Formula & Space group & Case & Method & Energy of formation [eV per atom] & experiment \\
\hline
monoclinic Hf$_{15}$WO$_{32}$ & #8 & - & DFT (r2SCAN) & -3.55 & - \\
rhombohedral HfTiN$_2$ & #166 & - & r²SCAN+rVV10 & -1.98 & - \\
orthorhombic Dy$_3$AsSe$_2$ & #71 & - & r²SCAN+rVV10 & -2.04 & - \\
orthorhombic BaBiO(BO$_3$) & #62 & - & DFT (r2SCAN) & -2.40 & - \\
cubic Co$_{16}$PtSi$_{15}$ & #225 & - & DFT (r2SCAN) & -0.32 & - \\
Ba2ZnV2O8 & P21/c & - & DFT (r2SCAN) & -2.84 & - \\
Ba2MnTe3 & Pnma & - & SCAN & -1.53 & - \\
V36CrRh17C18 & P-6m2 & no spin & DFT (r2SCAN) & -0.53 & - \\
tetragonal Mn$_2$FeGe$_5$ & #118 & - & DFT (r2SCAN) & 0.07 & - \\
cubic Mo$_3$Al$_2$C & #213 & - & DFT (PBEsol) & -0.21 & - \\
rhombohedral Mn$_6$Co$_6$Ga$_3$Ge & #166 & - & DFT (r2SCAN) & -0.22 & - \\
beta-Li$_3$PO$_4$ & - & - & DFT (r2SCAN) & -2.59 & formation enthalpy = -2096 kJ/mol (powder, 298.15 K, evaluated thermochemical data) \\
tetragonal NaNi$_{47}$Cu$_{16}$ & #139 & - & DFT (r2SCAN) & 0.09 & - \\
hexagonal BaCu$_2$Ge & #194 & - & DFT (r2SCAN) & -0.28 & - \\
c-In$_2$O$_3$ & - & - & DFT (r2SCAN) & -1.85 & formation enthalpy = -926 kJ/mol (bixbyite) \\
orthorhombic LiGaSe$_2$ & #33 & - & DFT (r2SCAN) & -1.05 & - \\
cubic Ca$_6$MoO$_8$ & #225 & - & r²SCAN+U & -3.06 & - \\
CdSnSbP & I212121 & - & r²SCAN+rVV10 & -0.07 & - \\
monoclinic RbAgZrS$_3$ & #11 & - & DFT (r2SCAN) & -1.39 & - \\
tetragonal Li$_4$OBr$_2$ & #139 & - & r²SCAN+D4 & -1.85 & - \\
orthorhombic Sr$_2$SnSe$_4$ & #40 & - & r²SCAN+rVV10 & -1.54 & - \\
orthorhombic GeS & Pnma & - & rev-vdW-DF2 & -0.34 & formation enthalpy = -69 kJ/mol, or -0.358 eV/atom (orthorhombic) \\
cubic Sc$_3$Ir$_4$Ga$_8$ & #225 & - & DFT (r2SCAN) & -0.74 & - \\
orthorhombic Ca$_2$Pt$_4$Al$_3$ & #64 & - & DFT (r2SCAN) & -1.11 & - \\
Hf3ZrC4 & Pm-3m & - & DFT (PBEsol) & -0.97 & - \\
monoclinic Sr$_3$Ga$_2$N$_4$ & #15 & - & DFT (r2SCAN) & -0.78 & - \\
Y3C2 & P-3m1 & - & vdW-DF3-opt2 & -0.37 & - \\
hexagonal Ti$_5$Ga$_3$ & #193 & - & r²SCAN+rVV10 & -0.49 & - \\
hexagonal Cu$_3$Si & #194 & - & DFT (r2SCAN) & -0.05 & Cu3Si (phase not stated): formation enthalpy = -13.6 kJ/mol \\
orthorhombic PrNiSi$_2$ & #63 & - & DFT (r2SCAN) & -0.83 & - \\
orthorhombic Ba$_2$CoF$_6$ & #64 & - & DFT (r2SCAN) & -3.55 & - \\
rhombohedral Fe$_4$Al$_3$ & #166 & spin-restricted & DFT (r2SCAN) & 0.07 & - \\